1. monoclinic In4NSb3 (space group #8): HISS theoretical bandgap 0.0 eV
2. LiY2O3H (space group Immm): PBEsol theoretical bandgap 1.9 eV
3. rhombohedral Al3B2NP4 (space group #160): PBEsol+D3(BJ) (remark: doubtful: the gap is so narrow that the bands may be crossed or inverted) theoretical bandgap 0.1 eV
4. rhombohedral ScAlCO (space group #166): B3PW91 theoretical bandgap 1.6 eV
5. M-YTaO4: r2SCAN theoretical bandgap 4.7 eV [expt.: band gap = 5.0 eV (transmittance)]
6. layered LiMoO2 (space group #166), at 4 GPa: HSE12s theoretical bandgap 0.0 eV
7. trigonal Cs2La2SSe3 (space group #156), -0.75% biaxial strain in the (0001) plane: PBEsol theoretical bandgap 2.1 eV
8. monoclinic Cu10SnGe (space group #12): PBEsol theoretical bandgap 0.0 eV